DFT results

| formula | symmetry | case | method | result | observed |
|---|---|---|---|---|---|
| wurtzite GaN | - | - | PBE0 | computed smallest direct gap 3.807 eV | band gap = 3.4 eV (bulk) |
| ordered GeS0.5Te0.5 | R3m, No. 160 | +1% biaxial strain in the (0001) plane, other dimensions held | PBE0@PBE | computed smallest direct gap 1.424 eV | - |
| hcp Hf | P63/mmc | at 4.5 GPa | DFT-PBEsol | elastic Debye temperature 243.7 K | Hf (hcp (α), P63/mmc) at ambient pressure: Debye temperature = 256 K (0 K) |
| perovskite KZnF3 | Pm-3m, No. 221 | - | HSE06@PBE | computed smallest direct gap 7.899 eV | - |
| VTiNbN3 (vanadium titanium niobium nitride) | I4mm, No. 107 | - | DFT-PBEsol | density of states within about 0.2 eV of the Fermi level 0.618 states/eV per atom; Drude plasma energy (mean over directions) 7.330 eV; Drude plasma energy (in the basal plane) 8.066 eV; Drude plasma energy (along c) 5.573 eV; resistivity times mean free path, ρλ (mean over directions) 5.442 10⁻¹⁶ Ω m²; resistivity times mean free path, ρλ (in the basal plane) 4.468 10⁻¹⁶ Ω m² | - |
| ordered Sn0.5Si0.5C | P-4m2, No. 115 | - | DFT-PBEsol | transverse speed of sound in a polycrystal 4.711 km/s; elastic Debye temperature 661.8 K | - |
| GaB3P4 | P-43m, No. 215 | - | DFT-PBE | electron effective mass 0.25 electron masses | - |
| B1 PbTe | - | +2.25% biaxial strain in the (001) plane, other dimensions held | DFT-PBEsol | mean distance to the nearest neighbour 3.221 Å; shortest distance from Te to its first shell of neighbours 3.221 Å; longest distance from Te to its first shell of neighbours 3.294 Å | - |
| rock-salt KBr | Fm-3m | - | DFT-PBE | bulk modulus 14 GPa | bulk modulus = 15.2 GPa (295 K, average of room-temperature measurements in Landolt-Börnstein) |
| Ca3Tl2Cd | P-3m1 | - | DFT (LDA) | density of states within about 0.4 eV of the Fermi level 0.519 states/eV per atom; shear modulus (Hill average) 24.16 GPa; Young's modulus (Hill average) 61.10 GPa; highest zone-centre vibration of the computed cell 176.0 cm⁻¹; energy of mixing from CaTl and CaCd in the Pm-3m structure -8.543 meV/atom; Poisson's ratio (Hill average) 0.265 | - |
| Sn4Sb3As | Pm-3m | - | DFT-PBEsol | density 7.018 g/cm³; mean distance to the nearest neighbour 3.002 Å; lattice constant a 6.005 Å; mean distance from As to its 6 nearest neighbours 3.002 Å; mean distance from Sb to its 6 nearest neighbours 3.002 Å | - |
| C15 HfZn2 | - | - | PW91 | volume 16.5 Å³ per atom | volume = 16.34 Å³/atom (diffraction) |
| KZnAs | P63/mmc | +1% uniaxial strain along [0001] | HSE06@PBE | computed band gap 1.18 eV | - |
| cubic CaF2 | - | -1% biaxial strain in the (001) plane | TPSS | hole mass (harmonic mean over directions) 1.918 m_e | - |
| B1 LiCl | - | +3.6% biaxial strain in the (001) plane | DFT-PBEsol | density 2.069 g/cm³; mean distance to the nearest neighbour 2.476 Å; shortest distance from Li to its first shell of neighbours 2.476 Å; longest distance from Li to its first shell of neighbours 2.621 Å; strain normal to the (001) plane -2.157 % | unstrained LiCl (rock-salt, Fm-3m): density = 2.068 g/cm³ (298 K) |
| CdSe (cadmium selenide) | P63/mmc, No. 194 | - | AM05 | volume 22.9 Å³ per atom | CdSe (P63mc): volume = 28.05 Å³/atom (diffraction) |